Computed values

With GGA-PBEsol, we obtain for ErFe2Si2 (space group I4/mmm) (+2% biaxial strain in the (001) plane) a total magnetic moment per atom of 0.62 μB/atom. With r²SCAN, we obtain for MnFe2Pb3 (space group Cmmm, No. 65) a total magnetic moment per atom of 1.49 μB/atom. With vdW-DF, we obtain for Ba2Mn3As2O2 (space group I-4m2, No. 119) a total magnetic moment per atom of 0.50 μB/atom. With GGA-PBEsol, we obtain for La2Ru3Mn (space group R-3m) a total magnetic moment per atom of 0.50 μB/atom. With PBEsol+SOC, we obtain for NaIrF6 (space group R-3) a total magnetic moment per atom of 0.15 μB/atom. With GGA-PBEsol, we obtain for Co2Ni4Pt3 (space group C2/m, No. 12) a total magnetic moment per atom of 0.80 μB/atom. With LDA, we obtain for L12 MnNi3 (-1% strain applied along the [001] axis) a total magnetic moment per atom of 1.07 μB/atom. Measurements on unstrained MnNi3 (Cu3Au type (L1_2), Pm-3m) find a saturation moment per atom of 1.02 μB. With PBEsol+SOC, we obtain for Mn2As (space group P4/nmm, No. 129) a total magnetic moment per atom of 1.97 μB/atom. With GGA-PBEsol, we obtain for CoNi3In4 (space group Im-3m, No. 229) a total magnetic moment per atom of 0.14 μB/atom. With mTASK, we obtain for K2FeGeTe4 (space group I-42m, No. 121) (+1% strain applied along the [001] axis) a total magnetic moment per atom of 0.50 μB/atom. With rVV10, we obtain for VMoSe4 (space group P-6m2, No. 187) a total magnetic moment per atom of 0.16 μB/atom. With AM05, we obtain for VAu (space group P4/nmm) a total magnetic moment per atom of 0.24 μB/atom. With AM05, we obtain for Mn2Fe2HfZrSi4 (space group C222) a total magnetic moment per atom of 0.75 μB/atom. Calculations on Ba2GdSbO6 (space group Fm-3m) with GGA-PBEsol yield a total magnetic moment per atom of 0.70 μB/atom. Calculations on Ag2CdVTe4 (space group I-42m, No. 121) with r²SCAN yield a total magnetic moment per atom of 0.13 μB/atom. Calculations on MnO (space group P6_3mc, No. 186) (cell parameters taken from CdO) with TPSS yield a total magnetic moment per atom of 2.50 μB/atom. Calculations on CrPb3SeTe3 (space group R3m) with r²SCAN yield a total magnetic moment per atom of 0.50 μB/atom. With LDA+SOC, we obtain for L10 CoPt (space group P4/mmm, No. 123) (+2% strain applied along the [001] axis) a total magnetic moment per atom of 1.04 μB/atom. When unstrained CoPt (P4/mmm) is measured, the net moment is 1.2 μB/atom. With GGA-PBEsol, we obtain for MgTaCo2 (space group P4/mmm, No. 123) a total magnetic moment per atom of 0.13 μB/atom. Calculations on CrSi2 (space group P4/mmm, No. 123) with WC (remark: not the ground state) yield a total magnetic moment per atom of 0.52 μB/atom. With GGA-PBEsol, we obtain for ReAg8 (space group I4/mmm, No. 139) a total magnetic moment per atom of 0.18 μB/atom. Calculations on TiRuNiAl (space group F-43m, No. 216) (cell parameters taken from TiRuRhAl) with LDA yield a total magnetic moment per atom of 0.00 μB/atom. Calculations on HfFe3Al2 (space group Cmmm, No. 65) with GGA-PBEsol yield a total magnetic moment per atom of 0.22 μB/atom. Calculations on NaPVO4 (space group I-4, No. 82) with HSE yield a total magnetic moment per atom of 0.43 μB/atom.